Simulation summary

With PBE, we obtain for Pb3GeSn2 [Cm] a volume per atom of 37.9 Å3/atom.
With LDA, we obtain for a 2D sheet of titanium(IV) sulfide (in the unit cell of TiSe2) (remark: without LO-TO splitting) a highest optical phonon frequency at Γ of 349 cm^-1.
Calculations on DyCr2Mn4Ge6 [Cmm2] with PBE yield a lattice parameter a of 5.132 Å, a b of 9.021 Å and a lattice constant c of 8.198 Å.
Calculations on trigonal VNb3C3Si [P3m1] (-2% uniaxial deformation along [1-100]) with PBE yield a volume per atom of 12.0 Å3/atom.
Calculations on cubic hafnium orthosilicate [F-43m] (-0.75% (001) biaxial strain) with PBE (remark: without LO-TO splitting) yield a highest optical phonon frequency at Γ of 1061 cm^-1. Experiment gives unstrained HfSiO4 (I41/amd) a highest zone-centre phonon of 1022 cm⁻¹ (powder, Raman spectroscopy).
Calculations on α-quartz-type carbon dioxide (under 4 GPa pressure) with MACE-MPA-0 (machine-learned potential) yield a volume per atom of 7.2 Å3/atom. Measurements on CO2 (Pa-3) at ambient pressure find a volume of 14.82 Å³/atom (150 K, diffraction).
With PBEsol, we obtain for tetragonal HfSi5N8 [I-4] (remark: doubtful) a directional harmonic mean hole mass ⟨1/mh*⟩⁻¹ of 2.042 m_e.
With PBEsol, we obtain for tetragonal CoMnEuAs2 [I-4m2] (-2.4% uniaxial deformation along [110]) a volume per atom of 16.2 Å3/atom.
With WC, we obtain for LiLaSb2 [P4/nmm] (-1.5% biaxial strain in the (001) plane) (remark: doubtful) an electronic density of states near the Fermi level (within about 0.2 eV) of 0.166 states/eV per atom.
Calculations on Ti3NiSi4 [Pm] (-1.5% uniaxial strain along [001]) with PBE yield a lattice parameter a of 4.978 Å, a b of 3.873 Å, a lattice constant c of 6.018 Å, a D_calc of 4.609 g/cm3, an average nearest-neighbour interatomic distance of 2.445 Å and a shortest bond length from Ti to its first coordination sphere of 2.503 Å.
Calculations on rutile (titania) with PBEsol (remark: without LO-TO splitting) yield a highest optical phonon frequency at Γ of 794 cm^-1. Measurements on it find a highest zone-centre phonon of 826 cm⁻¹ (rutile, Raman).
Calculations on orthorhombic Mn2Ca3O7 [Cmcm] (-2.4% (001) biaxial strain) with MACE-MPA-0 (machine-learned potential) yield a volume per atom of 11.3 Å3/atom. Experimentally, unstrained Mn2Ca3O7 (Cmcm) has a volume of 11.21 Å³/atom (diffraction).
With WC, we obtain for cubic ordered Hf0.25Ti0.75N [Pm-3m] an enthalpy of formation of -2.17 eV/atom.
Calculations on trigonal SnAlKO4 [P31c] with rSCAN yield an enthalpy of formation of -2.34 eV/atom.
Calculations on monoclinic bismuth(I) bromide [C2/m] (in the unit cell of BiI) with HSE06@PBE yield a calculated direct band gap of 1.027 eV.
Calculations on wurtzite gallium(III) arsenide [P63mc] with MACE-MPA-0 (machine-learned potential) yield a volume per atom of 23.7 Å3/atom. Measurements on GaAs (F-43m) find a volume of 22.59 Å³/atom (diffraction).
With PBEsol, we obtain for hexagonal ordered Sc0.5In0.5N [P-6m2] (under uniaxial strain of +3.6% in the [0001] direction, other dimensions fixed) (remark: without LO-TO splitting) a highest optical phonon frequency at Γ of 534 cm^-1.
Calculations on hexagonal yttrium(III) oxide [P6/mmm] (P-62m symmetry prior to optimization) with MACE-MPA-0+D3(BJ) (machine-learned potential) yield a volume per atom of 18.8 Å3/atom. As measured, Y2O3 (Ia-3) has a volume of 15.07 Å³/atom (298 K, diffraction).
Calculations on LaNbO4 [P-4m2] (at 8 GPa) with PBE yield a volume per atom of 12.2 Å3/atom. Measurements on LaNbO4 (C2/c) at ambient pressure find a volume of 13.95 Å³/atom (diffraction).
Calculations on CeYLu2O6 [R32] with PBEsol yield a volume per atom of 13.8 Å3/atom.
With LDA, we obtain for ilmenite CdSnO3 [R-3] a directional harmonic mean hole mass ⟨1/mh*⟩⁻¹ of 2.447 m_e.
With PW91, we obtain for trigonal ordered WSe1.5Te0.5 [P3m1] a calculated direct band gap of 0.896 eV.
With MACE-MPA-0 (machine-learned potential), we obtain for tetragonal Al2LuLaO6 [I-42m] an enthalpy of formation of -3.43 eV/atom.
With PET-OMAD-S (machine-learned potential), we obtain for orthorhombic Ta2NS [Amm2] (+1.2% uniaxial deformation along [010]) a volume per atom of 13.9 Å3/atom.
With EAM (force field), we obtain for monoclinic ordered W0.5Mo0.5 [C2/m] (+0.5% uniaxial deformation along [010]) an E(ε) − E(0) of 0.442 meV per atom and a uniaxial normal stress (compression negative) of 1.792 GPa.
Calculations on tetragonal TiBa2Te4 [I4/mmm] with PBEsol (remark: doubtful) yield an electronic density of states near the Fermi level (within about 0.2 eV) of 0.200 states/eV per atom.
Calculations on CdZnTe2 [Pmn21] (+2% biaxial strain in the (001) plane, other dimensions held) with PBE+D3 yield an E(ε) − E(0) of 8.557 meV per atom and an average in-plane normal stress (+ tensile, − compressive) of 2.055 GPa.
With HSE06+D3(BJ)-ATM, we obtain for 3C-germanium carbide (under uniaxial strain of +3.6% in the [111] direction, other dimensions fixed) a calculated band gap Eg of 2.28 eV.
With MACE-MPA-0 (machine-learned potential), we obtain for cubic strontium titanium oxide [Pm-3m] (+2.25% uniaxial deformation along [111]) a volume per atom of 12.4 Å3/atom. Measurements on unstrained SrTiO3 (Pm-3m) find a volume of 11.91 Å³/atom (diffraction).
With r2SCAN, we obtain for orthorhombic ordered W0.5Mo0.5N [Pmm2] (+0.75% uniaxial deformation along [100]) a first-shell W bond distance (max.) of 2.195 Å and an average lateral strain of -0.179 %.
Calculations on cubic Mo2NbAl [Fm-3m] with MACE-MPA-0 (machine-learned potential) yield a volume per atom of 16.3 Å3/atom.
With HSE06@PBE, we obtain for KSrCO3F [P-6m2] (+4.5% uniaxial strain along [0001]) a calculated direct band gap of 5.844 eV. When unstrained KSrCO3F (P-6m2) is measured, the optical gap is 6.36 eV (single crystal, UV transmission cut-off wavelength).